Computed values

According to optPBE-vdW, FeB-type manganese monoboride (Pnma) (uniaxial [010] strain of +0.75%) has a N(E) within ~0.2 eV of EF of 0.605 states/eV per atom, a degree of spin polarisation around EF of 30.16 % and a maximum atom-resolved spin moment of 1.817 μB. At the HSE06 level, S3 Se1 Sn4 (Pmm2) shows a theoretical band-gap energy of 0.58 eV. In the lab, SnS0.75Se0.25 (alloy, orthorhombic, Pnma) shows a smallest direct gap of 1.2 eV (film, UV-Vis transmission). At the LDA (VWN) level, C3 Hf4 Si1 (P6_3/mmc) (remark: doubtful) shows a N(E) within ~0.4 eV of EF of 0.199 states/eV per atom. At the GW (G0W0@PBE) level, Mg1 O2 Zn1 (I-42d) ((001) in-plane biaxial strain of +1.5%, no out-of-plane cell relaxation) shows a theoretical band-gap energy of 3.64 eV. Experiment gives Mg0.5Zn0.5O (alloy) a band gap of 4.5 eV (film, metastable solid solution). At the PBEsol level, NaAuO2 (Cmcm) (+1% uniaxial strain along [010]) shows a volume per atom of 14.9 Å^3/atom. At the SevenNet-l3i5 (machine-learned potential) level, Co3 Fe3 Pt2 (Fmmm) (-1.5% equibiaxial strain in (010)) shows an E(ε) − E(0) of 5.768 meV/atom and an avg. in-plane stress (+ = tension) of -5.104 GPa. At the HSE06 level, Al1 C2 Ti1 W2 (P6_3/mmc) shows a theoretical band-gap energy of 0.00 eV. According to B3PW91, GeAsS3 (C2/m) (on the lattice of SiAsS3) has a theoretical min. direct gap of 2.742 eV and a 50th-percentile optical transition energy of 5.329 eV. At the r2SCAN level, As2 Ba2 Sr1 (P-3m1) shows a single-crystal elastic constant C13 of 23.56 GPa, a single-crystal elastic constant C33 of 40.80 GPa, a single-crystal elastic constant C44 of 20.36 GPa, a Poisson's ratio (Voigt–Reuss–Hill average) of 0.328, a longitudinal wave velocity of the polycrystalline aggregate of 3.284 km/s and an aggregate shear-wave velocity VS of 1.660 km/s. At the r2SCAN level, Ni8 Zn1 (I4/mmm) (uniaxial [110] strain of +1%) shows a magnetic moment of 0.51 Bohr magnetons per atom. According to HSE06@PBE, Ge1 Mg2 O8 Si1 Zn2 (Cm) (at 16 GPa) has a theoretical band-gap energy of 4.21 eV. According to r2SCAN, Pd2AuTe6 (P-31m) (-1.2% biaxial strain in the (0001) plane) (remark: doubtful) has a N(E) within ~0.2 eV of EF of 0.500 states/eV per atom. At the r2SCAN+D3(BJ) level, C1 Cl1 N1 (Pmmn) shows a heat of formation of 0.28 eV/atom. At the r2SCAN level, Al1 In4 P4 Sb1 (Imm2) shows a conduction-band effective mass of 0.09 m_0. At the HSE06 level, Fe3 Si2 W1 (P4/mmm) (at 12 GPa) shows a N(E) within ~0.2 eV of EF of 0.222 states/eV per atom. According to LDA, Ga1 Ir1 La1 Si1 (Cmcm) has a volume per atom of 19.5 Å^3/atom. At the PBEsol level, Re4 Ta1 W2 (I4mm) shows a theoretical band-gap energy of 0.00 eV. At the MS-PBEl level, Ag1 Cr1 Rh6 (P4/mmm) shows a N(E) within ~0.2 eV of EF of 0.988 states/eV per atom, a degree of spin polarisation around EF of 25.55 % and a maximum atom-resolved spin moment of 2.228 μB. According to HSE06, Ba2TeSe (P4/mmm) has a theoretical min. direct gap of 1.685 eV. According to r2SCAN, Ga1 In5 S8 (I-4) has a N(E) within ~0.4 eV of EF of 0.249 states/eV per atom. At the SevenNet-l3i5 (machine-learned potential) level, Cu1 Ni3 Pt4 (P4/mmm) shows a heat of formation of -0.12 eV/atom. At the r2SCAN level, As1 Bi1 Sb2 Ti4 (P2/m) (remark: doubtful: it includes the strain energy of another functional's geometry) shows a heat of formation of -0.45 eV/atom. According to HSE06, Ga2 Se2 Te1 (I4_1md) (-1.5% equibiaxial strain in (001)) has a theoretical min. direct gap of 2.623 eV, a hole eff. mass (directional harmonic avg.) of 0.456 m_0, an E(ε) − E(0) of 2.667 meV/atom and an avg. in-plane stress (+ = tension) of -1.004 GPa. According to rev-vdW-DF2, Al2 S3 Te2 (C2/m) has a conduction-band effective mass of 0.53 m_0. At the PBEsol+D3 level, Al5 As5 In1 P1 (P3m1) shows a theoretical min. direct gap of 1.097 eV. At the HSE06 level, Al5 Ni4 Rh1 (P4/mmm) shows a N(E) within ~0.2 eV of EF of 0.240 states/eV per atom. At the r2SCAN+D3(BJ) level, S6 Sn2 Ti1 (R-3) shows a heat of formation of -0.84 eV/atom. At the PBEsol level, Co1 Cu1 (P-3m1) shows a lowest ω_opt(Γ) (< 0 if imaginary) of 69.11 cm⁻¹. At the r2SCAN level, Ga7 N5 P2 (I-4m2) (uniaxial [001] strain of +2%) shows a N(E) within ~0.4 eV of EF of 0.064 states/eV per atom, an E(ε) − E(0) of 2.223 meV/atom and a σ_uniaxial (tensile > 0) of 2.765 GPa. At the PET-MAD-S 1.6 (machine-learned potential) level, Ga4 N1 P2 Sb1 (Pm) (remark: without LO-TO splitting) shows a highest Γ-point phonon frequency of 511 cm⁻¹. At the mBEEF level, Ba2 Fe1 O6 Pt1 (Fm-3m) shows a magnetic moment of 0.60 Bohr magnetons per atom. According to HISS, Th3P4-type Sm3S4 has a maximum atom-resolved spin moment of 5.232 μB.